First-principles data

Within PET-OMat-S (machine-learned potential), ordered CsAuSe1.5S0.5 (Amm2, #38) (remark: without LO-TO splitting) is found to have a top optical phonon of 293 cm⁻¹.

Within SevenNet-l3i5 (machine-learned potential), Cd2OTe (I-42d, #122) (remark: without LO-TO splitting) is found to have a top optical phonon of 340 cm⁻¹.

Within PBEsol, WRuNi2 (I-4m2, #119) (remark: without LO-TO splitting) is found to have a top optical phonon of 244 cm⁻¹.

Within PBEsol, Zn3Ga2Se6 (R3, #146) (remark: without LO-TO splitting) is found to have a top optical phonon of 249 cm⁻¹.

ordered In0.75Ga0.25P0.75As0.25 (Amm2, #38) was studied in HSE06 (remark: without LO-TO splitting), where its top optical phonon equals 341 cm⁻¹.

Within r2SCAN, Cd2Zn3O5 (Cm) (+2.4% uniaxial strain along [100], other dimensions held) (remark: without LO-TO splitting) is found to have a top optical phonon of 525 cm⁻¹.

FeB-type TiSi (+0.5% biaxial strain in the (001) plane) was studied in SevenNet-l3i5 (machine-learned potential) (remark: without LO-TO splitting), where its top optical phonon equals 432 cm⁻¹.

KBiSe2 (R3m) (at 1.5 GPa) was studied in r2SCAN (remark: without LO-TO splitting), where its top optical phonon equals 166 cm⁻¹.

Within r2SCAN, SrAgRhH6 (F-43m, #216) (on the lattice of CaAgRhH6) (remark: without LO-TO splitting) is found to have a top optical phonon of 1958 cm⁻¹.

Within r2SCAN, rhombohedral KNbO3 (+2% biaxial strain in the (11-20) plane) (remark: without LO-TO splitting) is found to have a top optical phonon of 615 cm⁻¹. When unstrained KNbO3 (R3m) is measured, the highest zone-centre phonon is 600 cm⁻¹ (A1(TO) frequency).

Hg3SSe2 (P3m1, #156) (at 4 GPa) was studied in PET-OMat-S (machine-learned potential) (remark: without LO-TO splitting), where its top optical phonon equals 279 cm⁻¹.

Within PET-OMAD-S (machine-learned potential), Mg3Ir2RhGa3 (P-62m) (remark: without LO-TO splitting) is found to have a top optical phonon of 301 cm⁻¹.

Within PBEsol, KTe (Pbam, #55) (-2.4% biaxial strain in the (001) plane) (remark: without LO-TO splitting) is found to have a top optical phonon of 147 cm⁻¹.

Within LDA, ordered SnZnS1.5Se0.5 (P3m1, #156) (remark: without LO-TO splitting) is found to have a top optical phonon of 340 cm⁻¹.

Sn6Se5Te (C2/m, #12) was studied in PBEsol (remark: without LO-TO splitting), where its top optical phonon equals 134 cm⁻¹.

rock salt GaTe (+0.75% biaxial strain in the (001) plane) was studied in optB88-vdW (remark: without LO-TO splitting), where its top optical phonon equals 83 cm⁻¹. In the lab, unstrained GaTe (monoclinic, C2/m) shows a highest zone-centre phonon of 283.8 cm⁻¹ (angle-resolved polarized Raman).

ScAlGa (Cmcm, #63) was studied in PBEsol (remark: without LO-TO splitting), where its top optical phonon equals 337 cm⁻¹.

Within HSE06, NaAlSnS4 (I-4, #82) (remark: without LO-TO splitting) is found to have a top optical phonon of 459 cm⁻¹.

Within r2SCAN, SrCaNCl (P-6m2, #187) (remark: without LO-TO splitting) is found to have a top optical phonon of 489 cm⁻¹.

Within r2SCAN, InGa5P3Sb3 (P3m1, #156) (remark: without LO-TO splitting) is found to have a top optical phonon of 356 cm⁻¹.

La3CoSn (Pm-3m, #221) (-0.8% biaxial strain in the (111) plane) was studied in r2SCAN (remark: without LO-TO splitting), where its top optical phonon equals 127 cm⁻¹.

Cd2Mg2STe3 (Pmm2) was studied in PET-OMAD-S (machine-learned potential) (remark: without LO-TO splitting), where its top optical phonon equals 301 cm⁻¹.

Within PET-OMat-S (machine-learned potential), ScTiN (P-6m2, #187) (remark: without LO-TO splitting) is found to have a top optical phonon of 610 cm⁻¹.

ordered Mg0.25Cd0.75O (P-43m, #215) was studied in r2SCAN (remark: without LO-TO splitting), where its top optical phonon equals 504 cm⁻¹.

Sr2CdO3 (Imm2) was studied in HSE06 (remark: without LO-TO splitting), where its top optical phonon equals 490 cm⁻¹.

SrTe (P63/mmc) (at 6 GPa) was studied in r2SCAN (remark: without LO-TO splitting), where its top optical phonon equals 187 cm⁻¹.

Within SevenNet-0 (machine-learned potential), BaErB2O6 (R-3, #148) (remark: without LO-TO splitting) is found to have a top optical phonon of 1065 cm⁻¹.

Within PET-OMAD-S (machine-learned potential), HfGeO4 (Cmmm, #65) (remark: without LO-TO splitting) is found to have a top optical phonon of 790 cm⁻¹.

Within PBEsol, BaLiCu2 (R3m, #160) (remark: without LO-TO splitting) is found to have a top optical phonon of 344 cm⁻¹.

ordered Ba0.5Ca0.5InAlTe4 (P422, #89) (-2% biaxial strain in the (001) plane) was studied in r2SCAN (remark: without LO-TO splitting), where its top optical phonon equals 325 cm⁻¹.

AlB2-type HfB2 (P6/mmm) (+3% uniaxial strain along [11-20]) was studied in PET-OMAD-S (machine-learned potential) (remark: without LO-TO splitting), where its top optical phonon equals 750 cm⁻¹.

Within r2SCAN, BaGaInS4 (P4/nbm, #125) (on the lattice of SrGaInS4) (remark: without LO-TO splitting) is found to have a top optical phonon of 383 cm⁻¹.